Simulation summary

Calculations on the (100) face of FeNb5 [Cmmm] (film 4.5 angstroms in thickness) with DFT (PBEsol) yield a net moment of 0.00 μB/atom.
Calculations on Mo2FeKO8 [P-3m1] with HSE12 yield a net moment of 0.42 μB/atom.
With DFT-LDA, we obtain for Ni5Fe3 [Cmmm] a net moment of 1.38 μB/atom.
Calculations on the (010) face of double perovskite NiMnSc2O6 (film 8.0 angstroms in thickness) with HISS (remark: not the ground state) yield a net moment of 0.50 μB/atom.
Calculations on the (110) face of gadolinium digermanate [C2/m] (film 11.1 angstroms in thickness) with hybrid DFT (HSE06) yield a net moment of 1.27 μB/atom.
Calculations on NiCoFe10Mn2 [Amm2] with DFT (PBEsol) (remark: doubtful) yield a net moment of 1.35 μB/atom.
Calculations on the (100) surface of NpAs2 [P4/nmm] (7.8 Å film) with DFT (PBEsol) yield a net moment of 1.03 μB/atom.
Calculations on the (100) face of NiCo2 [I4/mmm] (film 4.9 angstroms in thickness) with DFT (PBEsol) yield a net moment of 1.39 μB/atom.
With DFT (r2SCAN), we obtain for PbMnSc [P4/nmm] a net moment of 1.29 μB/atom.
Calculations on the (100) face of H2MnOCl2 [Pnma] (film 8.9 angstroms in thickness) with hybrid DFT (HSE06) yield a net moment of 0.83 μB/atom.
With DFT-LDA, we obtain for the (10-11) face of PdCo4 [P-3m1] (film 8.8 angstroms in thickness) a net moment of 1.41 μB/atom.
Calculations on a 2D sheet of VSb3Se8 [R-3m] (1 monolayer) with DFT (r2SCAN) yield a net moment of 0.16 μB/atom.
Calculations on the (110) face of CuNi4 [I4/m] (film 7.8 angstroms in thickness) with DFT (PBEsol) yield a net moment of 0.48 μB/atom.
With DFT (PBEsol), we obtain for Sc2Ti3Mn3P4 [Pmm2] a net moment of 0.40 μB/atom.
With DFT (PBEsol), we obtain for the (100) surface of Fe4CoPt3 [I4/mmm] (5.6 Å film) a net moment of 1.85 μB/atom.
Calculations on the (110) face of GaRh2Mn [Fm-3m] (film 10.6 angstroms in thickness) with DFT-LDA yield a net moment of 1.03 μB/atom.
Calculations on the (101) face of Ni3Pt2 [I4/mmm] (film 5.3 angstroms in thickness) with DFT (PBEsol) yield a net moment of 0.56 μB/atom.
With HSE06+D3(BJ), we obtain for a sheet of Ti2VSe6 [C2/m] (2 layers) a net moment of 0.18 μB/atom.
Calculations on NiCuPd8Fe [Cm] with r2SCAN+rVV10 yield a net moment of 0.62 μB/atom.
With DFT (PBEsol), we obtain for a (11-20) film of RuB (about 7 Å thick, with Fe for the outermost Ru) a net moment of 0.36 μB/atom.
Calculations on FeCo8 [I4/mmm] with hybrid DFT (HSE06) yield a net moment of 1.98 μB/atom.
Calculations on the (100) face of Ni3Pt4Fe [I4/mmm] (film 7.6 angstroms in thickness) with DFT (PBEsol) yield a net moment of 0.78 μB/atom.
With DFT (r2SCAN), we obtain for FeNi [P4/nmm] a net moment of 1.68 μB/atom. Experiment gives Fe0.5Ni0.5 (alloy, Fm-3m) a saturation moment per atom of 1.69 μB (experimental value quoted from Swartzendruber et al.).
Calculations on the (010) face of Pt5Cr [Cmmm] (film 17.5 angstroms in thickness) with DFT (PBEsol) yield a net moment of 0.40 μB/atom.
With DFT (PBEsol), we obtain for PtIrRaO6 [P312] a net moment of 0.11 μB/atom.
With DFT (r2SCAN), we obtain for the (100) face of gadolinium orthoaluminate perovskite [Pnma] (film 8.0 angstroms in thickness) a net moment of 1.40 μB/atom.
Calculations on the (001) face of CrNaF6 [Fm-3m] (film 12.2 angstroms in thickness) with DFT (r2SCAN) yield a net moment of 0.12 μB/atom.
Calculations on the (010) surface of Cr2Ag2SbS6 [C2/m] (5.4 Å film) with HISS yield a net moment of 0.45 μB/atom.
With LDA+U, we obtain for the (100) face of NiYF5 [C2/c] (film 8.1 angstroms in thickness) (remark: not the ground state) a net moment of 0.29 μB/atom.
Calculations on the (001) face of Pt8Cr2V [Immm] (film 5.8 angstroms in thickness) with r2SCAN+rVV10 yield a net moment of 0.75 μB/atom.
With r2SCAN+rVV10, we obtain for the (100) face of FeMnBaP2 [I-4m2] (film 3.8 angstroms in thickness) a net moment of 1.31 μB/atom.
Calculations on the (110) face of Cu2PtCo [P4mm] (film 7.5 angstroms in thickness) with DFT (r2SCAN) yield a net moment of 0.56 μB/atom.